We ran PBEsol on an isolated sheet of PbSiAs<sub>2</sub> (remark: doubtful) and found that its electron affinity is 3.70 eV.
When Pb3Si3CGe5 in P3m1 is calculated with optB88-vdW, the density of states within about 0.4 eV of the Fermi level is 0.181 states/eV per atom.
We ran PBE on VTaC<sub>2</sub> in #187 (uniaxial strain ∥ [0001]: -1%) and found that its volume is 10.1 Å³ per atom.
We ran PBE on potassium scandium molybdate in #164 (at p = 1.5 GPa) and found that its theoretical band gap is 3.62 eV.
We ran MACE-MPA-0 (machine-learned potential) on antifluorite Li2Te in Fm-3m (remark: without LO-TO splitting) and found that its highest zone-center phonon is 294 cm⁻¹.
We ran AM05 on Pt<sub>6</sub>FeMn in #123 and found that its magnetic moment is 1.09 μB per atom.
When α-platinum(IV) oxide in #164 (biaxially strained by +2.4% in the (0001) plane) is calculated with PBE0@PBE, the theoretical band gap is 3.26 eV. Experimentally, PtO2 (P-3m1) has a band gap of 1.3 eV (film, optical).
We ran optB88-vdW on Hf3Nb2C5 in R-3m (at 5 GPa) and found that its density of states within about 0.2 eV of the Fermi level is 0.292 states/eV per atom.
We ran rVV10 on NbTiN<sub>2</sub> in #123 (+2% axial strain along [100] at fixed cross-section) and found that its density of states within about 0.2 eV of the Fermi level is 0.510 states/eV per atom, its mean Fermi velocity is 7.216 10⁵ m/s and its uniaxial stress, positive in tension is 8.197 GPa.
When Si<sub>7</sub>Ge<sub>3</sub>Sn<sub>4</sub> in #44 is calculated with PET-OMat-S (machine-learned potential), the shear modulus (Hill average) is 36.63 GPa, the Young's modulus (Hill average) is 91.27 GPa, the Poisson's ratio (Hill average) is 0.246, the Vickers hardness (empirical estimate) is 5.531 GPa, the longitudinal speed of sound in a polycrystal is 5.091 km/s and the transverse speed of sound in a polycrystal is 2.955 km/s.
We ran SevenNet-0 (machine-learned potential) on KScNb2O6 in Amm2 and found that its volume is 13.4 Å³ per atom.
We ran PBEsol on LaAl2GaO6 in R3 (on the lattice of InAl2GaO6) and found that its lowest optical phonon at the zone centre (negative if imaginary) is 143.4 cm⁻¹.